Computed values

r2SCAN+SOC run on B1 tantalum carbide, +3% uniaxial strain along [110] finished: atomic volume = 11.3 Å³/atom; vs measured: unstrained TaC (Fm-3m): volume = 11.04 Å³/atom (diffraction)
r2SCAN meta-GGA run on Al3Rh (Cmcm) finished: bulk resistivity at room temperature = 11.6 μΩ·cm